DFT results

| Compound | Symmetry | System | experiment | Functional | Remark | Result |
|---|---|---|---|---|---|---|
| Li3AsO4 | Pmn21 | - | formation enthalpy = -1702.4 kJ/mol, or -2.2055 eV/atom (298.15 K) | PBEsol | - | formation enthalpy -1.97 eV atom⁻¹ |
| 3C-SiC | F-43m, No. 216 | +3% uniaxial strain along [110] | unstrained SiC (3C (zinc blende), F-43m): highest zone-centre phonon = 797.5 cm⁻¹ (292 K, FTIR reflectance) | GFN1-xTB (tight binding) | without LO-TO splitting | highest Γ-point phonon frequency 687 cm-1 |
| cubic Gd2O3 | - | - | - | PBEsol+U | - | maximum atom-resolved spin moment 6.848 μ_B |
| Si5C3Ge2 | I-4m2, No. 119 | -1.6% biaxial strain in the (001) plane | - | PBEsol | doubtful | strain energy per atom 4.440 meV per atom |
| Ga2InN3 | R3, No. 146 | -0.8% uniaxial strain along [0001] | - | WC | - | calculated Eg (direct) 0.876 eV |
| CdHgSTe | P3m1 | - | - | SevenNet-0+D3(BJ) (machine-learned potential) | - | lowest q = 0 optical phonon frequency ν_opt (minus sign if imaginary) 22.39 cm-1 |
| Li4PdCdIn2 | R3m, No. 160 | - | - | PBE | - | N(E) within ~0.2 eV of EF 0.339 states/eV per atom |
| orthorhombic CaBr2 | - | +1% uniaxial strain along [010], other dimensions held | - | GLLB-SC | - | electron effective mass 0.36 m₀ |